{"compound": "AuNiIn", "space_group": "F-43m", "method": "PBEsol", "energy of formation [eV per atom]": 0.13}
{"compound": "MgTe (magnesium telluride)", "space_group": "F-43m", "system": "(111) in-plane biaxial strain of -3%, no out-of-plane cell relaxation", "method": "DD-r²SCANH", "calculated band gap [eV]": 3.91, "measured": "unstrained MgTe (F-43m): band gap = 3.5 eV (quoted in the Experimental column of Table 1)"}
{"compound": "HfPtSSe3", "space_group": "P3m1", "method": "r²SCAN+D3(BJ)", "remark": "without LO-TO splitting", "top optical phonon [cm⁻¹]": 308}
{"compound": "TiPt6Pd", "space_group": "P4/mmm", "system": "at 5 GPa", "method": "PET-OMAD-S (machine-learned potential)", "remark": "without LO-TO splitting", "top optical phonon [cm⁻¹]": 214}
{"compound": "Ti4SiSn", "space_group": "C2/m", "method": "PBEsol", "remark": "without LO-TO splitting", "top optical phonon [cm⁻¹]": 305}
{"compound": "BaRuAs", "space_group": "P4/nmm", "method": "HSE06", "bulk modulus [GPa]": 34}
{"compound": "Sn2Zn2S2TeSe", "space_group": "Pm", "method": "LDA", "energy of formation [eV per atom]": -0.42}
{"compound": "chalcopyrite copper indium telluride", "method": "PET-OMat-S (machine-learned potential)", "mean lattice thermal conductivity at 300 K [W/(m K)]": 6.036, "lattice thermal conductivity across the c axis at 300 K [W/(m K)]": 6.106, "lattice thermal conductivity along the c axis at 300 K [W/(m K)]": 5.896, "mean lattice thermal conductivity at 300 K with a single isotope of each element [W/(m K)]": 6.101, "measured": "thermal conductivity = 6.12 W/(m K) (polycrystal, 295 K, laser flash), thermal conductivity = 4.9 W/(m K) (chalcopyrite, 300 K)"}
{"compound": "MgHfSiO5", "space_group": "Cc", "method": "r2SCAN", "mean electron mass [electron masses]": 0.57}
{"compound": "Cu2MgGeSSe3", "space_group": "Cm", "system": "at 2 GPa", "method": "r²SCAN0", "volume [Å³ per atom]": 21.1}
{"compound": "Al2SeS", "space_group": "R3m", "system": "in the In2SeS lattice", "method": "r²SCAN+rVV10", "calculated band gap [eV]": 0.15}
{"compound": "Au2ZnSiS4", "space_group": "Pmn21", "system": "-3.6% biaxial strain in the (001) plane", "method": "r²SCAN0", "calculated smallest direct gap [eV]": 3.372}
{"compound": "BeMgZn2S4", "space_group": "P-42m", "method": "LDA", "energy of formation [eV per atom]": -1.09}
{"compound": "TaPt2S3Se3", "space_group": "P3m1", "system": "under uniaxial strain of -0.8% in the [1-100] direction", "method": "r²SCAN+D3(BJ)", "density of states within about 0.2 eV of the Fermi level [states/eV per atom]": 0.238, "energy relative to the unstrained cell [meV/atom]": 0.534, "uniaxial stress, positive in tension [GPa]": -1.051}
{"compound": "Mg5NiO6", "space_group": "C2/m", "method": "HSE06", "hole mass (harmonic mean over directions) [m_e]": 1.294, "largest spin moment on one atom [μB]": 1.730}
{"compound": "Sr2AsBr", "space_group": "R-3m", "method": "mBEEF", "hole mass (harmonic mean over directions) [m_e]": 0.852}
{"compound": "Ca4N2ClI", "space_group": "P-6m2", "system": "-1% uniaxial strain along [11-20]", "method": "HSE06", "lattice constant c [Å]": 13.95, "density [g/cm³]": 3.500, "mean distance to the nearest neighbour [Å]": 2.621, "shortest distance from Ca to its first shell of neighbours [Å]": 2.451, "longest distance from Ca to its first shell of neighbours [Å]": 2.476, "mean transverse strain [%]": 0.214}
{"compound": "CoLi7", "space_group": "I4/mmm", "method": "PBEsol+SOC", "density of states within about 0.2 eV of the Fermi level [states/eV per atom]": 0.631, "largest spin moment on one atom [μB]": 1.550, "largest orbital moment on one atom, in size [μB]": 0.188}
{"compound": "BeO2 (beryllium peroxide)", "space_group": "Pa-3", "method": "r2SCAN", "volume [Å³ per atom]": 6.5}
{"compound": "La2SrSnO6", "space_group": "R-3", "method": "PBEsol", "long-wavelength refractive index (mean over directions)": 2.082, "birefringence (extraordinary less ordinary index)": -0.079}
{"compound": "Ta2Pb", "space_group": "I4/mmm", "system": "(110) in-plane biaxial strain of -3.6%, no out-of-plane cell relaxation", "method": "MS2", "density of states within about 0.2 eV of the Fermi level [states/eV per atom]": 0.384, "mean Fermi velocity [10⁵ m/s]": 5.378, "energy relative to the unstrained cell [meV/atom]": 69.37, "mean in-plane stress, positive in tension [GPa]": -17.61}
{"compound": "In3GaAs4", "space_group": "P-4m2", "system": "in the In3GaSb4 lattice", "method": "r2SCAN", "mean distance to the nearest neighbour [Å]": 2.782, "mean distance from the As site to its 4 nearest neighbours [Å]": 2.796}
{"compound": "Al8CoPtNi2", "space_group": "C2/m", "method": "r2SCAN", "remark": "doubtful: the cell and its end members may not have kept one structure", "energy of mixing from Al4PtNi and Al4CoNi in the Cmmm structure [meV/atom]": 26.23}
{"compound": "Rb2AuAs", "space_group": "Cmcm", "method": "r²SCAN+rVV10", "mean electron mass [electron masses]": 0.34}
{"compound": "Zn5SSe2Te2", "space_group": "I4mm", "method": "LDA+SOC", "density of states within about 0.2 eV of the Fermi level [states/eV per atom]": 0.168}
{"compound": "N2S3O2", "space_group": "C2/c", "method": "r²SCAN+D3(BJ)", "remark": "without LO-TO splitting", "top optical phonon [cm⁻¹]": 1209}
{"compound": "Hf2TiRu3Fe3Pb3", "space_group": "Imm2", "method": "PBEsol", "bulk modulus [GPa]": 195}
{"compound": "TiMoSSe3", "space_group": "P3m1", "method": "rVV10", "energy of formation [eV per atom]": -0.86}
{"compound": "NiRhCo8", "space_group": "P4/m", "method": "r²SCAN+rVV10", "energy of formation [eV per atom]": 0.00}
{"compound": "TaVTi4Ga2", "space_group": "I4/mmm", "system": "-2% biaxial strain parallel to (001)", "method": "v2-sregTM", "density of states within about 0.2 eV of the Fermi level [states/eV per atom]": 1.133, "spin polarisation near the Fermi level [%]": -4.63, "largest spin moment on one atom [μB]": 1.223}
{"compound": "BaLu2O4", "space_group": "Fd-3m", "method": "HSE06", "mean electron mass [electron masses]": 0.40}
{"compound": "In2Al5P7", "space_group": "R3m", "method": "HSE06", "calculated band gap [eV]": 1.89}